Task: estimate the GGA-PBEsol result for Ni₃Ga (space group I4/mmm, #139).
Answer: second-order elastic constant C13 194.8 GPa, second-order elastic constant C33 237.7 GPa, second-order elastic constant C44 128.1 GPa, VRH Poisson's ratio 0.345, longitudinal sound velocity vl (polycrystalline) 5.720 km/s and vt (polycrystal) 2.783 km/s

Q: What does rVV10 give for CdGeTe (space group P3m1, #156)?
A: The second-order elastic constant C13 is 21.64 GPa, the second-order elastic constant C33 is 38.72 GPa, the second-order elastic constant C44 is 18.20 GPa, the VRH Poisson's ratio is 0.270, the longitudinal sound velocity vl (polycrystalline) is 2.746 km/s and the vt (polycrystal) is 1.542 km/s.

Task: estimate the r2SCAN meta-GGA result for RbKNaP (space group P63mc).
Answer: second-order elastic constant C13 10.25 GPa, second-order elastic constant C33 22.95 GPa, second-order elastic constant C44 10.06 GPa, VRH Poisson's ratio 0.246, longitudinal sound velocity vl (polycrystalline) 3.707 km/s and vt (polycrystal) 2.150 km/s

Task: estimate the DFT-LDA result for RuCo₂NiSi₂ (space group P3m1, #156).
Answer: second-order elastic constant C13 161.6 GPa, second-order elastic constant C33 438.5 GPa, second-order elastic constant C44 71.64 GPa, maximum site-projected spin moment 0.246 μ_B, VRH Poisson's ratio 0.395 and longitudinal sound velocity vl (polycrystalline) 6.351 km/s

Task: estimate the GGA-PBEsol result for Sr₂AsBr (space group R3̄m, #166).
Answer: second-order elastic constant C13 18.73 GPa, second-order elastic constant C33 41.55 GPa, second-order elastic constant C44 18.47 GPa, VRH Poisson's ratio 0.245, longitudinal sound velocity vl (polycrystalline) 3.593 km/s and vt (polycrystal) 2.088 km/s

Task: estimate the GGA-PBEsol result for CaB₂S₄ (space group I4/m, #87).
Answer: second-order elastic constant C13 2.10 GPa, second-order elastic constant C33 136.7 GPa, second-order elastic constant C44 3.96 GPa and VRH Poisson's ratio 0.306

Task: estimate the r2SCAN meta-GGA result for HfZrAg (space group I4mm, #107).
Answer: second-order elastic constant C13 96.71 GPa, second-order elastic constant C33 148.3 GPa, second-order elastic constant C44 69.68 GPa, VRH Poisson's ratio 0.311, longitudinal sound velocity vl (polycrystalline) 4.243 km/s and vt (polycrystal) 2.223 km/s

Q: What does r2SCAN meta-GGA give for LiHg2TlTe4 (space group I-42m)?
A: The second-order elastic constant C13 is 26.03 GPa, the second-order elastic constant C33 is 41.42 GPa, the second-order elastic constant C44 is 16.80 GPa, the VRH Poisson's ratio is 0.329, the longitudinal sound velocity vl (polycrystalline) is 2.632 km/s and the vt (polycrystal) is 1.329 km/s.

Q: What does optB88-vdW give for Li₂TeI₆ (space group R3̄, #148)?
A: The second-order elastic constant C13 is 7.59 GPa, the second-order elastic constant C33 is 20.77 GPa, the second-order elastic constant C44 is 6.00 GPa and the VRH Poisson's ratio is 0.262.

Task: estimate the DFT-LDA result for PbSrSTe (space group R3m, #160).
Answer: second-order elastic constant C13 39.15 GPa, second-order elastic constant C33 72.53 GPa, second-order elastic constant C44 42.41 GPa, VRH Poisson's ratio 0.270, longitudinal sound velocity vl (polycrystalline) 3.712 km/s and vt (polycrystal) 2.084 km/s

Task: estimate the GGA-PBEsol result for UAsSe (space group I4/mmm, #139).
Answer: second-order elastic constant C13 53.51 GPa, second-order elastic constant C33 145.9 GPa, second-order elastic constant C44 52.66 GPa, maximum site-projected spin moment 1.897 μ_B, VRH Poisson's ratio 0.265 and longitudinal sound velocity vl (polycrystalline) 4.015 km/s
Experiment gives UAsSe (ZrSiS type, P4/nmm) an ordered moment of 1.5 μB (for U).

Q: What does GGA-PBEsol give for MgIn₂SiO₆ (space group R3̄, #148) (constrained to the MgY₂SiO₆ lattice)?
A: The second-order elastic constant C13 is 61.53 GPa, the second-order elastic constant C33 is 276.2 GPa, the second-order elastic constant C44 is 75.73 GPa, the VRH Poisson's ratio is 0.260, the longitudinal sound velocity vl (polycrystalline) is 6.624 km/s and the vt (polycrystal) is 3.770 km/s.

Q: What does r2SCAN+rVV10 give for Mn₂Ir₄GaAl (space group P4/mmm, #123)?
A: The second-order elastic constant C13 is 197.7 GPa, the second-order elastic constant C33 is 345.1 GPa, the second-order elastic constant C44 is 153.9 GPa, the maximum site-projected spin moment is 3.759 μ_B, the orbital moment m_orb of the most strongly magnetic element is 0.076 μ_B and the VRH Poisson's ratio is 0.299.

Q: What does r2SCAN meta-GGA give for LaCoPtSi₂ (space group P4/nmm, #129)?
A: The second-order elastic constant C13 is 106.9 GPa, the second-order elastic constant C33 is 194.6 GPa, the second-order elastic constant C44 is 72.74 GPa, the maximum site-projected spin moment is 0.817 μ_B, the VRH Poisson's ratio is 0.302 and the longitudinal sound velocity vl (polycrystalline) is 5.068 km/s.

Q: What does GGA-PBEsol give for PbTiTeO₆ (space group P6̄c2, #188)?
A: The second-order elastic constant C13 is 55.62 GPa, the second-order elastic constant C33 is 116.3 GPa, the second-order elastic constant C44 is 28.01 GPa, the VRH Poisson's ratio is 0.338, the longitudinal sound velocity vl (polycrystalline) is 4.915 km/s and the vt (polycrystal) is 2.429 km/s.

Task: estimate the GGA-PBEsol result for CaBeSbH (space group P3m1, #156).
Answer: second-order elastic constant C13 24.81 GPa, second-order elastic constant C33 82.27 GPa, second-order elastic constant C44 40.32 GPa, VRH Poisson's ratio 0.194, longitudinal sound velocity vl (polycrystalline) 5.169 km/s and vt (polycrystal) 3.184 km/s

Q: What does SG4 give for L10 TiAl?
A: The second-order elastic constant C13 is 91.16 GPa, the second-order elastic constant C33 is 175.6 GPa, the second-order elastic constant C44 is 119.9 GPa, the VRH Poisson's ratio is 0.252, the longitudinal sound velocity vl (polycrystalline) is 7.394 km/s and the vt (polycrystal) is 4.256 km/s.
In the lab, TiAl (γ, P4/mmm) shows a Poisson's ratio of 0.238.

Task: estimate the r2SCAN meta-GGA result for TlSbF₆ (space group R3̄, #148).
Answer: second-order elastic constant C13 9.62 GPa, second-order elastic constant C33 40.84 GPa, second-order elastic constant C44 5.07 GPa, VRH Poisson's ratio 0.305, longitudinal sound velocity vl (polycrystalline) 2.461 km/s and vt (polycrystal) 1.303 km/s

Task: estimate the GGA-PBEsol result for UPd₂Al₃ (space group P6/mmm, #191) (remark: not the ground state).
Answer: second-order elastic constant C13 84.85 GPa, second-order elastic constant C33 263.6 GPa, second-order elastic constant C44 76.98 GPa, maximum site-projected spin moment 1.969 μ_B, VRH Poisson's ratio 0.275 and longitudinal sound velocity vl (polycrystalline) 5.140 km/s
Experimentally, it has an ordered moment of 0.85 μB (hexagonal, for U).

Task: estimate the GGA-PBEsol result for Zr₄WMn₅ (space group P4/mmm, #123) (constrained to the Ti₄WMn₅ lattice).
Answer: second-order elastic constant C13 221.2 GPa, second-order elastic constant C33 533.0 GPa, second-order elastic constant C44 72.97 GPa, VRH Poisson's ratio 0.359, longitudinal sound velocity vl (polycrystalline) 6.596 km/s and vt (polycrystal) 3.095 km/s

Q: What does r2SCAN meta-GGA give for Hf₂TaRu (space group P4/mmm, #123)?
A: The second-order elastic constant C13 is 123.5 GPa, the second-order elastic constant C33 is 230.8 GPa, the second-order elastic constant C44 is 94.03 GPa, the VRH Poisson's ratio is 0.292, the longitudinal sound velocity vl (polycrystalline) is 4.421 km/s and the vt (polycrystal) is 2.397 km/s.

Task: estimate the r2SCAN meta-GGA result for Ti2RuNiBi2 (space group I-42d).
Answer: second-order elastic constant C13 91.08 GPa, second-order elastic constant C33 208.7 GPa, second-order elastic constant C44 47.84 GPa, VRH Poisson's ratio 0.325, longitudinal sound velocity vl (polycrystalline) 4.547 km/s and vt (polycrystal) 2.316 km/s

Q: What does GGA-PBEsol give for Fe3IrSi4 (space group R3)?
A: The second-order elastic constant C13 is 156.0 GPa, the second-order elastic constant C33 is 418.9 GPa, the second-order elastic constant C44 is 107.2 GPa, the maximum site-projected spin moment is 0.408 μ_B, the VRH Poisson's ratio is 0.296 and the longitudinal sound velocity vl (polycrystalline) is 6.681 km/s.

Task: estimate the rev-vdW-DF2 result for Li₂PdBr₆ (space group R3̄, #148).
Answer: second-order elastic constant C13 9.49 GPa, second-order elastic constant C33 22.48 GPa, second-order elastic constant C44 6.29 GPa and VRH Poisson's ratio 0.269

Q: What does r2SCAN meta-GGA give for USbSe (space group P4/nmm, #129)?
A: The second-order elastic constant C13 is 28.24 GPa, the second-order elastic constant C33 is 128.8 GPa, the second-order elastic constant C44 is 38.86 GPa, the maximum site-projected spin moment is 2.612 μ_B and the VRH Poisson's ratio is 0.237.
In the lab, USbSe (P4/nmm) shows an ordered moment of 1.5 μB (ZrSiS type, for U).

Q: What does GGA-PBEsol give for ZnCd3TeSe3 (space group R3m)?
A: The second-order elastic constant C13 is 36.41 GPa, the second-order elastic constant C33 is 84.33 GPa, the second-order elastic constant C44 is 14.90 GPa, the VRH Poisson's ratio is 0.352, the longitudinal sound velocity vl (polycrystalline) is 3.618 km/s and the vt (polycrystal) is 1.729 km/s.

Q: What does r2SCAN meta-GGA give for Fe₅Pt₄Co (space group P4/mmm, #123)?
A: The second-order elastic constant C13 is 178.5 GPa, the second-order elastic constant C33 is 292.8 GPa, the second-order elastic constant C44 is 110.0 GPa, the maximum site-projected spin moment is 3.320 μ_B, the VRH Poisson's ratio is 0.317 and the longitudinal sound velocity vl (polycrystalline) is 4.915 km/s.

Task: estimate the r2SCAN meta-GGA result for K₂PtC₆N₆ (space group P3̄1m, #162).
Answer: second-order elastic constant C13 15.44 GPa, second-order elastic constant C33 21.61 GPa, second-order elastic constant C44 11.53 GPa, VRH Poisson's ratio 0.385, longitudinal sound velocity vl (polycrystalline) 3.076 km/s and vt (polycrystal) 1.330 km/s

Q: What does r2SCAN meta-GGA give for D022-type Ni₃Al?
A: The second-order elastic constant C13 is 192.1 GPa, the second-order elastic constant C33 is 222.1 GPa, the second-order elastic constant C44 is 141.7 GPa, the VRH Poisson's ratio is 0.343, the longitudinal sound velocity vl (polycrystalline) is 6.206 km/s and the vt (polycrystal) is 3.034 km/s.
Experiment gives Ni3Al (L1_2, Pm-3m) a Poisson's ratio of 0.3.

Task: estimate the r2SCAN meta-GGA result for Nb₂Mn₄GeSi (space group P4/mmm, #123) (remark: doubtful: it relaxed to a cell whose proportions differ from the given one's by over 8%).
Answer: second-order elastic constant C13 51.46 GPa, second-order elastic constant C33 237.8 GPa, second-order elastic constant C44 57.16 GPa, maximum site-projected spin moment 3.376 μ_B, VRH Poisson's ratio 0.283 and longitudinal sound velocity vl (polycrystalline) 4.961 km/s

Q: What does GGA-PBEsol give for PtPd₂Al (space group P4/mmm, #123)?
A: The second-order elastic constant C13 is 180.3 GPa, the second-order elastic constant C33 is 280.5 GPa, the second-order elastic constant C44 is 108.0 GPa, the VRH Poisson's ratio is 0.339, the longitudinal sound velocity vl (polycrystalline) is 4.990 km/s and the vt (polycrystal) is 2.463 km/s.

Task: estimate the r2SCAN meta-GGA result for TiRu₃ (space group I4/mmm, #139) (constrained to the TiAl₃ lattice).
Answer: second-order elastic constant C13 97.23 GPa, second-order elastic constant C33 210.6 GPa, second-order elastic constant C44 84.00 GPa and VRH Poisson's ratio 0.328